DFT results

We ran PBEsol on Sc₂TiN₂O₂ (P6̄m2, #187) and found that its E_form is -2.28 eV per atom.

When MgHgTe2 (R3m) is calculated with GW (G0W0 from PBEsol), the computed Eg^dir is 0.750 eV.

We ran HSE06@PBE on CaCO₃ (Pnma, #62) (biaxially strained by +2.4% in the (001) plane, cell otherwise fixed) and found that its computed Eg^dir is 6.932 eV.

We ran PBE on PdAuSn8 (C222) and found that its longest Au–neighbour distance in the first coordination sphere is 2.932 Å.

We ran PBE on MnRuCo₂Pt₂Ni₂ (P4/mmm, #123) (biaxially strained by -3.6% in the (001) plane, cell otherwise fixed) and found that its density of states within about 0.4 eV of the Fermi energy is 1.107 states/eV per atom, its spin polarisation near the Fermi level is -1.02 %, its maximum local spin moment is 3.134 Bohr magnetons, its strain energy Es is 53.94 meV/atom and its mean in-plane normal stress in the tension-positive convention is -20.56 GPa.

When InGa₄As₂Sb₃ (I4̄m2, #119) ((001)-plane biaxial strain: +1.6%) is calculated with PET-OMAD-S+D3(BJ) (machine-learned potential), the strain energy Es is 2.897 meV/atom and the mean in-plane normal stress in the tension-positive convention is 1.094 GPa.

When Sc₄InN₅ (R3̄m, #166) is calculated with r2SCAN, the me* is 0.41 m₀.

We ran PET-OMAD-S (machine-learned potential) on In₄Al₂P₅As (Pm, #6) and found that its E_form is -0.31 eV per atom.

When CoNiB₂ (P4/mmm, #123) is calculated with r2SCAN, the density of states within about 0.2 eV of the Fermi energy is 0.453 states/eV per atom and the average band velocity magnitude at EF is 3.579 10⁵ m/s.

We ran r2SCAN on Na₂TaNbO₆ (R3, #146) (remark: doubtful: it includes the strain energy of another functional's geometry) and found that its E_form is -2.79 eV per atom.

When In₂GaAs₃ (P3m1, #156) is calculated with PBEsol, the volume per atom is 26.4 Å^3/atom.

We ran rev-vdW-DF2 on MoWO5 (I4mm) and found that its density of states within about 0.2 eV of the Fermi energy is 0.425 states/eV per atom.

We ran PBEsol on BaSbPO₂ (P4/mmm, #123) and found that its elastic constant C33 is 185.7 GPa, its elastic constant C44 is 33.16 GPa, its νH is 0.256, its longitudinal wave velocity of the polycrystalline aggregate is 5.281 km s⁻¹, its polycrystalline transverse sound velocity is 3.023 km s⁻¹ and its Debye temperature from elastic wave velocities is 380.5 K.

When SrBaRu₂O₆ (P4/mmm, #123) ((001)-plane biaxial strain: -1.5%) is calculated with PBEsol (remark: doubtful), the strain energy Es is 7.114 meV/atom.

When Co₃Pt₂Ni₃ (Pm, #6) (+1.5% [010] uniaxial strain) is calculated with PBEsol, the net magnetization is 0.96 μ_B/atom.

We ran non-SCC DFTB (tight binding) on α-quartz SiO₂ ((0001)-plane biaxial strain: +1.6%) and found that its strain energy Es is 1.398 meV/atom and its mean in-plane normal stress in the tension-positive convention is 1.118 GPa.

We ran r2SCAN on Sn2Si3O10 (C2) and found that its E_form is -2.35 eV per atom.

When MnCoPt₃Ni₃ (P4̄m2, #115) is calculated with PET-OMat-S (machine-learned potential) (remark: without LO-TO splitting), the highest Γ-point phonon frequency is 238 cm⁻¹.

We ran PET-MAD-S 1.6 (machine-learned potential) on GeSi₄C₅ (P3m1, #156) (at the lattice parameters of SnSi₄C₅) and found that its Voigt–Reuss–Hill shear modulus is 158.5 GPa, its Young's modulus E in the Hill approximation is 356.3 GPa, its elastic constant C11 is 392.1 GPa, its elastic constant C12 is 62.44 GPa, its elastic constant C13 is 22.84 GPa and its elastic constant C33 is 419.9 GPa.

When AsGaB₂N₄ (Pm, #6) is calculated with PBEsol, the avg. NN distance at the B site (4 neighbors) is 1.648 Å.

We ran vdW-DF-C09 on LiMg2Zn (Fm-3m) and found that its elastic constant C44 is 63.37 GPa, its νH is 0.197, its longitudinal wave velocity of the polycrystalline aggregate is 6.033 km s⁻¹, its polycrystalline transverse sound velocity is 3.704 km s⁻¹ and its Debye temperature from elastic wave velocities is 467.5 K.

When AgFeF₄ (Cmmm, #65) is calculated with MACE-MPA-0 (machine-learned potential), the Voigt–Reuss–Hill shear modulus is 8.26 GPa, the Young's modulus E in the Hill approximation is 23.51 GPa, the νH is 0.424, the longitudinal wave velocity of the polycrystalline aggregate is 3.802 km s⁻¹, the polycrystalline transverse sound velocity is 1.383 km s⁻¹ and the Debye temperature from elastic wave velocities is 188.1 K.

When GaAl₃O₆ (R3̄, #148) ((0001)-plane biaxial strain: -1%) is calculated with PBE, the volume per atom is 9.4 Å^3/atom.

When unstrained TiCu (P4/nmm) is measured, the volume is 14.22 Å³/atom (diffraction). When TiCu (P4/nmm) (-4.5% biaxial strain in the (001) plane) is calculated with LDA, the volume per atom is 13.0 Å^3/atom.